{"formula": "Al3CoZr2", "sg": "R-3m, no. 166", "xc": "r²SCAN", "mean atomic volume [A^3/atom]": 16.7}
{"formula": "Ba8Ta15TcO47F", "sg": "P1", "xc": "r²SCAN", "mean atomic volume [A^3/atom]": 15.7}
{"formula": "AuK3", "sg": "C2/m, no. 12", "xc": "r²SCAN+rVV10", "mean atomic volume [A^3/atom]": 46.2}
{"formula": "melilite-type Ca2Ge2O7Zn", "xc": "r²SCAN", "mean atomic volume [A^3/atom]": 13.6, "experiment": "volume = 13.66 Å³/atom (diffraction)"}
{"formula": "Ba7Ca8ZnO16", "sg": "P21", "xc": "r²SCAN0", "mean atomic volume [A^3/atom]": 17.0}
{"formula": "Ba4ZrO6", "sg": "R-3c", "xc": "r²SCAN", "mean atomic volume [A^3/atom]": 18.4}
{"formula": "La8O48Sb6TcTi8W", "sg": "P312, no. 149", "xc": "r²SCAN", "mean atomic volume [A^3/atom]": 13.6}
{"formula": "O14S2Sb2Te", "sg": "R-3, no. 148", "xc": "r²SCAN", "mean atomic volume [A^3/atom]": 12.4}